{"compound": "BiSbSe2Te", "system": "sheet, +4% uniaxial strain along a shortest lattice vector", "method": "PBEsol", "mean distance to the nearest neighbour [Å]": 2.872, "height between the outermost atoms [Å]": 7.082, "shortest distance from Te to its first shell of neighbours [Å]": 3.137, "longest distance from Te to its first shell of neighbours [Å]": 3.224, "transverse strain in the plane [%]": -1.240}
{"compound": "Br1 Mg2 P1", "space_group": "P-6m2", "method": "HSE06@PBE", "calculated band gap [eV]": 1.62}
{"compound": "Co1 Ge1", "space_group": "Pm-3m", "system": "lattice parameters set to RuGe values", "method": "PBE", "remark": "doubtful", "density of states within about 0.2 eV of the Fermi level [states/eV per atom]": 0.479, "spin polarisation near the Fermi level [%]": 6.64}
{"compound": "PbCdSeTe", "space_group": "R3m", "system": "at 8 GPa", "method": "HSE06", "remark": "doubtful: the k-points may have missed a band edge, or a crossing of bands", "calculated band gap [eV]": 0.24}
{"compound": "As2 Mn2 Sr1", "space_group": "P-3m1", "system": "-1% (0001) biaxial strain", "method": "LDA", "remark": "not the ground state", "net magnetic moment [μB per atom]": 0.82}
{"compound": "Ca1 O6 Pb1 Sn1 Zr1", "space_group": "F-43m", "method": "SevenNet-0 (machine-learned potential)", "remark": "without LO-TO splitting", "highest zone-center phonon frequency [cm⁻¹]": 805}
{"compound": "Al8 B1 C5", "space_group": "R-3m", "system": "-1.6% [0001] uniaxial strain", "method": "PBEsol", "volume [Å³ per atom]": 11.7}
{"compound": "N4 Sn3", "space_group": "I-43d", "method": "PBE", "volume [Å³ per atom]": 15.4}
{"compound": "ordered In0.5Ga0.25Al0.25N", "space_group": "Cm", "system": "+2% (001) biaxial strain", "method": "PBE", "longest distance from Al to its first shell of neighbours [Å]": 2.014, "strain normal to the (001) plane [%]": -1.606}
{"compound": "ordered Sn0.125Si0.875C", "space_group": "Pm", "method": "PBE", "lattice constant a [Å]": 5.472, "lattice constant b [Å]": 3.152, "lattice constant c [Å]": 10.36, "density [g/cm³]": 3.825, "mean distance to the nearest neighbour [Å]": 1.904, "β of the conventional cell [°]": 90.00}
{"compound": "S1 Sc6 Se4 Te4", "system": "2D sheet", "method": "r2SCAN", "remark": "doubtful", "mean electron effective mass [electron masses]": 0.59}
{"compound": "tetragonal Nb5Ge3", "method": "PET-OMAD-S (machine-learned potential)", "formation energy [eV per atom]": -0.55}
{"compound": "C3 Ta1 Zr2", "space_group": "I4/mmm", "method": "LDA", "density of states within about 0.2 eV of the Fermi level [states/eV per atom]": 0.247}
{"compound": "Cd1 P2 Zn2", "space_group": "P-42m", "system": "15 GPa", "method": "PET-OMat-S (machine-learned potential)", "volume [Å³ per atom]": 17.5}
{"compound": "Au1 Cd1 Li1 Sn1", "space_group": "F-43m", "method": "PET-OMat-S (machine-learned potential)", "remark": "without LO-TO splitting", "highest zone-center phonon frequency [cm⁻¹]": 226}
{"compound": "Au1 Zr2", "space_group": "I4/mmm", "method": "PBE", "calculated band gap [eV]": 0.00}
{"compound": "Sb2 Se3 Y4", "space_group": "P-43m", "method": "r2SCAN", "remark": "doubtful: it includes the strain energy of another functional's geometry", "formation energy [eV per atom]": -1.22}
{"compound": "ordered SnS0.5Se0.5", "space_group": "R-3m", "system": "lattice parameters set to Pb2SSe values", "method": "PET-OMat-S (machine-learned potential)", "lowest optical phonon at the zone centre (negative if imaginary) [cm⁻¹]": -81.04}
{"compound": "cubic GaSb", "system": "under uniaxial strain of +3% in the [111] direction, other dimensions fixed", "method": "LDA", "mean distance to the nearest neighbour [Å]": 2.636, "shortest distance from Sb to its first shell of neighbours [Å]": 2.636, "longest distance from Sb to its first shell of neighbours [Å]": 2.668}
{"compound": "S1 Se5 Zr3", "system": "2D sheet", "method": "PBEsol", "hole mass (harmonic mean over directions) [m_e]": 0.186}
{"compound": "In2 N3 Y1", "space_group": "P-3m1", "method": "WC", "remark": "without LO-TO splitting", "highest zone-center phonon frequency [cm⁻¹]": 564}
{"compound": "zinc-blende SiGe", "space_group": "F-43m", "method": "GFN1-xTB (tight binding)", "energy relative to the Cm structure [meV/atom]": 19.01}
{"compound": "ordered NbMoGe1.5Si2.5", "space_group": "Amm2", "method": "PBEsol", "density of states within about 0.4 eV of the Fermi level [states/eV per atom]": 0.296}
{"compound": "cuprite (Cu2O)", "method": "PET-MAD-S 1.6 (machine-learned potential)", "remark": "without LO-TO splitting", "highest zone-center phonon frequency [cm⁻¹]": 661, "measured": "highest zone-centre phonon 605 cm⁻¹ (cuprite, single crystal, infrared reflectance with Kramers-Kronig transformation)"}